Calculated properties

Within HSE06+D3, the strontium bismuth telluride SrBi₂Te₄ [R3̄m] is found to have a highest zone-centre vibrational wavenumber from HSE06, excluding the LO shift of 157 cm⁻¹, a Raman scattering efficiency of the strongest peak above 50 cm⁻¹ (HSE06) of 92144.8 10⁻⁹ per cm and steradian, a fraction of the total integrated Raman intensity in the strongest peak (HSE06) of 43 % and a sum of HSE06 scattering efficiencies of all Raman peaks above 50 cm⁻¹ excluding longitudinal optical phonons of 213014 10⁻⁹ per cm and steradian.
Within r2SCAN+D4, tungsten sulfide selenide [P3̄m1] is found to have a formation energy of -0.76 eV/atom.
the strontium titanium oxide Sr₂Ti₆O₁₃ [C2/m] was studied in r2SCAN+U, where its computed optical absorption edge minus bandgap equals 0.06 eV, its Δn at 589 nm equals 0.442 and its n at 589 nm equals 2.01.
Within r2SCAN+U, the lithium cobalt fluoride Li₂CoF₄ [Imma] (remark: without scattering by spins) is found to have a κph,a (300 K, r2SCAN+U BTE) of 4.42 W m⁻¹ K⁻¹, a lattice thermal conductivity along the b axis at 300 K (BTE, r2SCAN+U) of 6.24 W m⁻¹ K⁻¹, a κph ∥ c (300 K, BTE, r2SCAN with Hubbard U) of 4.19 W m⁻¹ K⁻¹, a lattice thermal conductivity along the most conductive direction at 300 K (BTE, r2SCAN+U) of 6.24 W m⁻¹ K⁻¹ and a κl,avg (300 K, isotopically pure, BTE, r²SCAN+U) of 4.96 W m⁻¹ K⁻¹.
Within r2SCAN+U, double perovskite strontium copper tellurate (remark: without LO-TO splitting) is found to have a highest phonon wavenumber at q = 0 (without LO–TO splitting) of 730 cm⁻¹. Experimentally, it has a highest zone-centre phonon of 750.6 cm⁻¹ (polycrystal, 295 K, Raman).
the cesium copper zirconium sulfide Cs₂Cu₂ZrS₄ [C222] was studied in r2SCAN+rVV10, where its formation energy equals -1.27 eV/atom.
the scandium titanium nitride Sc₃TiN₄ [Cmmm] (wavelength: 633, thickness: 10) was studied in GGA-PBEsol, where its reflectance difference between polarizations at 633 nm equals 4 points, its average C_abs/V of a small sphere in water (λ = 400–700 nm) equals 8.8 μm² per μm³, its average C_abs/V of a small sphere in water (λ = 700–1350 nm) equals 19.7 μm² per μm³ and its avg. imaginary dielectric constant from band-to-band transitions (800–2500 nm) equals 1.1.
As1 Be1 P1 Sn1 [Cc] was studied in HSE, where its volume per atom equals 20.9 A^3/atom.
The (201) surface of TlBi2Te [P4/mmm] was studied in r2SCAN+rVV10 (remark: perhaps lowered by a distortion), where its surface energy σ equals 0.40 J m-2.
Within DD-r2SCANH with spin-orbit coupling, Ba4 O36 Si12 Sn3 Ti1 [P312] is found to have a computed energy gap of 7.45 eV.
Within a thermal average over PBEsol's bands (fitted to HSE06's, with spin-orbit coupling), BaCaSn intermetallic [Pnma] is found to have a hole transport effective mass m*σ from HSE06 bands of 0.723 m_0.
wurtz-stannite Cu₂MgSiSe₄ was studied in AMSET without the carriers' screening of phonons (r2SCAN's bands fitted to HSE06's, with spin-orbit coupling), where its polar optical phonon (POP) fraction of intrinsic hole scattering at 600 K equals 97 %, its thermoelectric power factor (PF) anisotropy ratio, best/worst axis, with hole doping optimized for the best axis (AMSET, T = 600 K) equals 4.3, its AMSET best-axis power factor S²σ at optimal hole doping at 600 K equals 16.1 μW/(cm K²), its AMSET electrical conductivity at 600 K for a hole concentration of 10¹⁹ cm⁻³ equals 17 S/cm and its hole drift mobility μ computed using AMSET at a carrier density of 10¹⁹ cm⁻³ and 600 K equals 11 cm²/(V s).
Within r2SCAN+U, the indium chromium oxide In₃CrO₆ [R3̄] (remark: without scattering by spins) is found to have a κph,a (300 K, r2SCAN+U BTE) of 14.61 W m⁻¹ K⁻¹, a lattice thermal conductivity along the b axis at 300 K (BTE, r2SCAN+U) of 14.61 W m⁻¹ K⁻¹, a κph ∥ c (300 K, BTE, r2SCAN with Hubbard U) of 12.36 W m⁻¹ K⁻¹, a lattice thermal conductivity along the most conductive direction at 300 K (BTE, r2SCAN+U) of 14.61 W m⁻¹ K⁻¹ and a κl,avg (300 K, isotopically pure, BTE, r²SCAN+U) of 13.87 W m⁻¹ K⁻¹.
Nd₂Rh₃Al₉ intermetallic [Cmcm] was studied in GGA-PBEsol, where its volume per atom equals 16.9 A^3/atom.
The (101̄4) facet of indium selenide In₃Se [R3̄m] was studied in r2SCAN+rVV10, where its surface energy σ equals 0.42 J m-2.
chalcopyrite copper aluminium disulphide (temperature: 300, mass of: Al, mass: 63.5) was studied in Boltzmann equation in the hybrid HSE06, with Al's mass set to 63.5, where its HSE06 Boltzmann-transport mean phonon thermal conductivity at 300 K with mass substitution on one element equals 7.87 W m⁻¹ K⁻¹, its largest principal value of the HSE06 BTE lattice thermal conductivity tensor at 300 K after mass substitution on one element equals 8.06 W m⁻¹ K⁻¹, its lowest directional κL at 300 K from the HSE06 phonon Boltzmann transport equation with one element's mass modified equals 7.78 W m⁻¹ K⁻¹, its ratio of maximum to minimum directional lattice thermal conductivity at 300 K from the Boltzmann transport equation with HSE06 and a modified atomic mass for one element equals 1.04, its directionally averaged lattice thermal conductivity of the isotopically pure crystal at 300 K from the Boltzmann transport equation using HSE06, with an altered atomic mass for one element equals 7.91 W m⁻¹ K⁻¹ and its mean relative phonon linewidth at 300 K (BTE, HSE06, one element's mass changed) equals 3.24 %.